compound; symmetry; method; remark; result; measured
FeB (iron boride); Cmcm; GGA-PBE; -; "maximum atomic magnetic moment μ_max 1.28 μB; magnetization 0.00 T; abs((N_↑ − N_↓)/(N_↑ + N_↓)) at E_F 0.0 %; lowest energy among non-FM spin configurations, referenced to FM -1 meV per magnetic atom"; "FeB (Pnma): ordered moment 1.1 μB (for Fe, 4 K, magnetisation); FeB (beta-FeB type, Pnma): saturation moment per atom 0.55 μB (4 K, magnetometry)"
SrMnP (strontium manganese phosphide); P4/nmm; r2SCAN+rVV10; -; "maximum atomic magnetic moment μ_max 3.53 μB; magnetization 0.00 T; abs((N_↑ − N_↓)/(N_↑ + N_↓)) at E_F 0.0 %; lowest energy among non-FM spin configurations, referenced to FM -329 meV per magnetic atom"; -
Gd3CrO6; R-3; r2SCAN+U; -; "maximum atomic magnetic moment μ_max 6.84 μB; magnetization 0.00 T; lowest energy among non-FM spin configurations, referenced to FM -10 meV per magnetic atom"; -
NiCoO4; P2/m; r2SCAN meta-GGA; -; "maximum atomic magnetic moment μ_max 0.84 μB; magnetization 0.00 T; lowest energy among non-FM spin configurations, referenced to FM -28 meV per magnetic atom"; -
Ba2ZnReO6 (barium zinc rhenium oxide); Fm-3m; r2SCAN meta-GGA; -; "maximum atomic magnetic moment μ_max 0.45 μB; magnetization 0.09 T; lowest energy among non-FM spin configurations, referenced to FM 13 meV per magnetic atom"; net moment 0.024 μB/atom (roughly, the net moment of a canted ferromagnet, at 2 K, by SQUID magnetometry, on a polycrystal)
AgNiF6 (silver nickel fluoride); P-1; r2SCAN+U; -; "maximum atomic magnetic moment μ_max 0.97 μB; magnetization 0.00 T; lowest energy among non-FM spin configurations, referenced to FM -7.3 meV per magnetic atom"; -
Cs3Fe4(PO4)4; P1; r2SCAN meta-GGA; the magnetic order is undecided; "maximum atomic magnetic moment μ_max 3.55 μB; magnetization 0.43 T; abs((N_↑ − N_↓)/(N_↑ + N_↓)) at E_F 100 %"; -
Cs3NiO2(O2)2; P-1; r2SCAN+U; the magnetic order is undecided; "maximum atomic magnetic moment μ_max 0.78 μB; lowest energy among non-FM spin configurations, referenced to FM -3 meV per magnetic atom"; -
CrNiB (chromium nickel boride); Pnma; r2SCAN meta-GGA; -; "maximum atomic magnetic moment μ_max 2.26 μB; magnetization 0.00 T; abs((N_↑ − N_↓)/(N_↑ + N_↓)) at E_F 0.0 %; lowest energy among non-FM spin configurations, referenced to FM -219 meV per magnetic atom"; -
Ti3RuC3 (titanium ruthenium carbide); P4/mmm; r2SCAN meta-GGA; -; "maximum atomic magnetic moment μ_max 0.50 μB; magnetization 0.00 T; abs((N_↑ − N_↓)/(N_↑ + N_↓)) at E_F 0.0 %; lowest energy among non-FM spin configurations, referenced to FM -5 meV per magnetic atom"; -
Sc-Mn-Al compound ScMn4Al8; I4/mmm; r2SCAN meta-GGA; -; "maximum atomic magnetic moment μ_max 3.21 μB; magnetization 0.69 T; abs((N_↑ − N_↓)/(N_↑ + N_↓)) at E_F 47 %; lowest energy among non-FM spin configurations, referenced to FM 17.1 meV per magnetic atom"; -
antiperovskite Fe3SnN; -; r2SCAN meta-GGA; -; "maximum atomic magnetic moment μ_max 2.14 μB; magnetization 1.27 T; abs((N_↑ − N_↓)/(N_↑ + N_↓)) at E_F 36 %; lowest energy among non-FM spin configurations, referenced to FM 11 meV per magnetic atom"; -